When Au2Ca2O7 (Imma, orthorhombic) is calculated with DFT (r2SCAN), the computed band gap is 0.46 eV.

When BaTeO2F4 (P1, triclinic) is calculated with hybrid DFT (HSE06), the computed band gap is 4.56 eV.

We ran HSE06+D3 on aluminium oxybromide (Pca21, orthorhombic) and found that its computed band gap is 4.46 eV.

When CrCa2O4 (Pbam, orthorhombic) is calculated with hybrid DFT (HSE06), the computed band gap is 2.23 eV.

When Bi19RhMg20Ca2Na18 (P4, tetragonal) is calculated with hybrid DFT (HSE06), the computed band gap is 0.00 eV.

When Al2OsTh (Cmcm, orthorhombic) (NSP calculation) is calculated with DFT (r2SCAN), the computed band gap is 0.00 eV.

We ran hybrid DFT (HSE06) on Ca3Mo2O9 (Pnma) and found that its computed band gap is 4.09 eV.

We ran hybrid DFT (HSE06) on GeMoO5 (P4/n, tetragonal) and found that its computed band gap is 4.05 eV.

We ran hybrid DFT (HSE06) on iron orthotantalate (P2/c, monoclinic) and found that its computed band gap is 4.05 eV.

We ran G0W0 with spin-orbit coupling on Ta2Ba4S9 (C2/c, monoclinic) and found that its computed band gap is 2.64 eV.

We ran hybrid DFT (HSE06) on Al4Be3O9 (P-1, triclinic) and found that its computed band gap is 7.84 eV.

We ran hybrid DFT (HSE06) on Ga4BiLi7O12 (Pmn21, orthorhombic) and found that its computed band gap is 3.19 eV.

When Al3MgGeN5 (Cmc21, orthorhombic) is calculated with HSEsol, the computed band gap is 4.09 eV.

When Li2Ba3 (R-3) is calculated with DFT (r2SCAN), the computed band gap is 0.00 eV.

When WMgN2 (P21/m, monoclinic) is calculated with DFT (r2SCAN), the computed band gap is 0.00 eV.

We ran DFT (r2SCAN) on K2Ca9Ni6Ru18P24 (P4mm) and found that its computed band gap is 0.00 eV.

We ran r2SCAN+rVV10 on LiSn2As2 (R-3m) and found that its computed band gap is 0.00 eV.

We ran DFT (r2SCAN) on NaTi2TaN4 (P63/mmc) and found that its computed band gap is 0.00 eV.

When Nd6CO7 (P312) is calculated with hybrid DFT (HSE06) (remark: 4f levels left out), the computed band gap is 1.15 eV.

When Ta4Ti9NaNS25 (P3, trigonal) is calculated with DFT (r2SCAN), the computed band gap is 0.00 eV.

When lithium gallium oxide (Pnma, orthorhombic) is calculated with hybrid DFT (HSE06), the computed band gap is 4.97 eV. As measured, LiGaO2 (Pna21) has a band gap of 5.6 eV (powder, optical band gap).

When AlGa2ScO6 (Pna21, orthorhombic) is calculated with PBE0, the computed band gap is 6.34 eV.

We ran hybrid DFT (HSE06) on pyrite-type osmium ditelluride and found that its computed band gap is 0.44 eV.

When ilmenite-type lithium metatantalate (R-3, rhombohedral) is calculated with DFT (r2SCAN), the computed band gap is 4.98 eV. In experiments on LiTaO3 (R3c), the band gap is 4.8 eV (powder, UV-vis diffuse reflectance).